First-principles data

According to LDA, GaInO$_{3}$ (R$\bar{3}$) has an average volume per atom of 11.0 A^3/atom. In the lab, GaInO3 (P63/mmc) shows a volume of 11.42 Å³/atom (diffraction).

At the PBE level, TaZr (P$\bar{3}$m1) shows an average volume per atom of 20.7 A^3/atom.

According to LDA, AlScB$_{2}$N$_{4}$ (P3m1) has an average volume per atom of 8.7 A^3/atom.

According to PBE+D3(BJ), SnCdO$_{3}$ (R32) has an average volume per atom of 13.4 A^3/atom.

According to r²SCAN, Cd$_{6}$S$_{4}$SeTe (P3m1) has an average volume per atom of 27.4 A^3/atom.

At the Buckingham (force field) level, TiO2(B) (C2/m) (+2% uniaxial strain along [010]) shows an average volume per atom of 12.1 A^3/atom. When unstrained TiO2 (P42/mnm) is measured, the volume is 10.39 Å³/atom (300 K, diffraction).

At the PET-MAD-S 1.6 (machine-learned potential) level, CsNaGeCl$_{6}$ (F$\bar{4}$3m) shows an average volume per atom of 30.0 A^3/atom.

According to PBEsol, Sc4Ir7Co (C2/m) (+0.8% uniaxial strain along [001]) has an average volume per atom of 16.0 A^3/atom.

At the r²SCAN level, Al$_{2}$GaBN$_{4}$ (Pm) (at 3 GPa) shows an average volume per atom of 9.3 A^3/atom.

At the PET-OMat-S (machine-learned potential) level, CsCl-type KI shows an average volume per atom of 41.1 A^3/atom. As measured, KI (Fm-3m) has a volume of 43.78 Å³/atom (diffraction).

At the MACE-MPA-0 (machine-learned potential) level, Ce$_{4}$Se$_{3}$O$_{4}$ (Amm2) shows an average volume per atom of 19.4 A^3/atom. Experiment gives it a volume of 20.32 Å³/atom (293 K, diffraction).

According to PBE, LuScO$_{3}$ (R32) has an average volume per atom of 13.0 A^3/atom.

According to PBEsol, MAX-phase GaMo$_{2}$C (-0.75% biaxial strain in the (0001) plane) has an average volume per atom of 12.9 A^3/atom.

According to MACE-MPA-0 (machine-learned potential), In$_{2}$PSb (R3m) has an average volume per atom of 31.2 A^3/atom.

According to EAM (force field), hcp Ag (started as hcp) has an average volume per atom of 17.2 A^3/atom. Experiment gives it a volume of 17.81 Å³/atom (diffraction).

According to PBE+D3(BJ), NbTaS$_{4}$ (P$\bar{3}$m1) has an average volume per atom of 18.8 A^3/atom.

According to PBEsol+D3, Mg$_{4}$TeSe$_{3}$ (P$\bar{4}$3m) has an average volume per atom of 27.6 A^3/atom.

According to PET-OMat-S+D3(BJ) (machine-learned potential), BiSbTe$_{3}$ (Cm) (Cm order with 48% unlike pairs) has an average volume per atom of 33.0 A^3/atom.

According to PET-OMat-S (machine-learned potential), Ta3Co8Al (C2/m) has an average volume per atom of 12.3 A^3/atom.

At the GFN1-xTB (tight binding) level, In$_{2}$PAs (P$\bar{4}$m2) shows an average volume per atom of 27.2 A^3/atom.

According to PBEsol, In$_{3}$O$_{4}$Br (P4/mmm) (at 8 GPa) has an average volume per atom of 14.1 A^3/atom.

According to Stillinger-Weber (force field), HgCdSSe (P3m1) (-1.5% uniaxial strain along [11-20]) has an average volume per atom of 26.2 A^3/atom.

At the PBEsol level, Ge (P6$_{3}$/mmc) shows an average volume per atom of 18.6 A^3/atom. Measurements on Ge (Fd-3m) find a volume of 22.64 Å³/atom (298 K, diffraction).

At the PBE level, rock-salt SrS shows an average volume per atom of 27.8 A^3/atom. In the lab, SrS (Fm-3m) shows a volume of 27.14 Å³/atom (diffraction).